Calculated properties

Within r²SCAN, a neutral Sn vacancy (site 4 of 8) in Au3Cu4InSn8 (#156) (48-atom supercell, elemental reference states) is found to have a ΔEf of 1.4 eV.

LaAg5Zn7 (#5) was studied in GGA-PBEsol, where its average volume per atom equals 17 Å^3/atom.

Within r²SCAN, Al substituting for B in GaBNP (Pmc21) (1 in 8) is found to have a substitutional energy of -1.0 eV.

Within GGA-PBEsol, Zr3Co3ZnHg2 (#38) is found to have an E_mix (ref. ZrCoZn and ZrCoHg, both P-62m) of -17.83 meV/atom, a Poisson's ratio (Hill) of 0.356, a polycrystalline longitudinal sound velocity of 4.458 km/s, a polycrystalline transverse sound velocity of 2.110 km/s and a ΘD (elastic) of 279.3 K.

Within r²SCAN, HfZr2S2Te2Se2 (#8) is found to have a near-Fermi-level density of states (DOS, window half-width ≈ 0.4 eV) of 0.175 states/eV per atom.

Within r²SCAN, the (10-10) facet of Mg3RhAg2 (#164) (t_film = 7.8 Å) is found to have a calculated band gap of 0.0 eV.

The (010) facet of InGa2AsSb2 (#44) (t_film = 12.9 Å) was studied in r²SCAN+D4, where its calculated band gap equals 0.8 eV.

In experiments on AgGaSSe (alloy, I-42d), the band gap is 2.33 eV (nanostructure, UV-vis absorption edge extrapolation). A Cd substitutional on Ag in AgGaSSe (#24) (on 1 of 10 sublattice sites) was studied in LDA, where its calculated maximum gap around the Fermi energy equals 0.345 eV and its calculated energy of the lowest unoccupied state relative to the highest occupied state equals 0.000 eV.

Be2Zn3S3Se2 (#160) was studied in DD-RSH-CAM, where its calculated maximum gap around the Fermi energy equals 3.805 eV and its calculated energy of the lowest unoccupied state relative to the highest occupied state equals 3.805 eV.

Ti substituting for Nb in Nb2Pd (Fmmm) (1 in 18) was studied in HSE, where its near-Fermi-level density of states (DOS, window half-width ≈ 0.4 eV) equals 0.621 states/eV per atom.

A freestanding sheet of HfSeTe (#164) (3L) was studied in rev-vdW-DF2, where its near-Fermi-level density of states (DOS, window half-width ≈ 0.2 eV) equals 0.222 states/eV per atom.

Within PET-MAD-S 1.6 (machine-learned potential), Hf6Zr2C4N (#12) is found to have an average volume per atom of 15 Å^3/atom.

Mg3Pb12Te2S10Se3 (Cm) (close pair) was studied in r²SCAN+SOC (remark: doubtful: it includes the strain energy of another functional's geometry), where its defect–defect interaction energy (negative if attractive) equals -0.011 eV.

Lu6Zn5Si (Cmmm) was studied in GGA-PBEsol, where its formation enthalpy equals -0.4 eV atom⁻¹.

Within r²SCAN+D3(BJ), a Ru substitutional on Os in BaOsO3 (#221) (on 1 of 7 sublattice sites) is found to have a near-Fermi-level density of states (DOS, window half-width ≈ 0.4 eV) of 0.331 states/eV per atom, a near-EF spin polarization of -27.32 %, a M_tot per cell of 13.03 μB and a maximum atom-resolved spin moment of 1.070 μB.

A neutral Mo vacancy in Nb3Mo (#123) (supercell size: 32 atoms) was studied in r²SCAN, where its near-Fermi-level density of states (DOS, window half-width ≈ 0.4 eV) equals 1.108 states/eV per atom.

Within LDA, CuNiSbS3 (P212121) (remark: doubtful: it includes the strain energy of another functional's geometry) is found to have a formation enthalpy of -0.4 eV atom⁻¹.

Within GGA-PBEsol, Cu substituting for Mg in MgV2O6 (C2/c) (1 in 4) is found to have a M_tot per cell of 1 μB and a maximum atom-resolved spin moment of 0.599 μB.

The (010) surface of Mg5VO6 (C2/m) (9.0 Å film) was studied in PBEsol+DMFT, where its maximum dynamically screened moment of a d shell in the paramagnetic state equals 2.905 μB and its largest instantaneous d-electron local moment equals 3.000 μB.

Within r²SCAN, YWN3 (#40) is found to have a formation enthalpy of -1.2 eV atom⁻¹.

Within r²SCAN+D3(BJ)-ATM, CsNaCd2Sb2 (#164) is found to have an average volume per atom of 32 Å^3/atom.

Within r²SCAN+SOC, the (10-10) facet of MgLaZn (#189) (t_film = 19.1 Å) is found to have a near-Fermi-level density of states (DOS, window half-width ≈ 0.2 eV) of 0.915 states/eV per atom.

Ca2GeO4 (#70) was studied in HSE, where its ΘD (elastic) equals 487.8 K.

RbTlI2 (#160) was studied in HSE, where its length of lattice vector a equals 5.039 Å and its c lattice constant equals 26.37 Å.

Within PBEsol+DMFT, V3C (#63) is found to have a maximum dynamically screened moment of a d shell in the paramagnetic state of 0.108 μB and a largest instantaneous d-electron local moment of 1.809 μB.

Within GGA-PBEsol, Ca2LaIr (Pnma) is found to have a lowest optical-branch frequency at the BZ center (negative for an imaginary mode) of 36.40 cm^-1.

Zr6CoSe2 (#157) was studied in r²SCAN, where its length of lattice vector a equals 7.492 Å and its c lattice constant equals 3.580 Å.

Within HSE, the (100) facet of In2AlAs2Sb (#119) (t_film = 6.5 Å) is found to have an E_surf of 0.6 J/m^2.

Within r²SCAN+D3(BJ)-ATM, an As substitutional on Se (next to 1 Nb and 2 Zr) in a sheet of Zr2NbSe6 (on 1 of 18 sublattice sites) is found to have a substitutional energy of 1.4 eV.

The (010) facet of Pt5Ni (#65) (t_film = 5.8 Å) was studied in HSE, where its work function equals 5.6 eV.

Within r²SCAN, Hf substituting for Ti in L12 TiCo3 (Pm-3m) (1 in 8) (remark: doubtful) is found to have a length of lattice vector a of 3.604 Å, an average distance from the impurity site to the 12 nearest atoms of 2.606 Å and a relative change in mean atomic volume of 1.316 %.

Within HISS, the (110) facet of Ta5Fe (#123) (t_film = 9.0 Å) (remark: doubtful: it includes the strain energy of another functional's geometry) is found to have an E_surf of 2.8 J/m^2.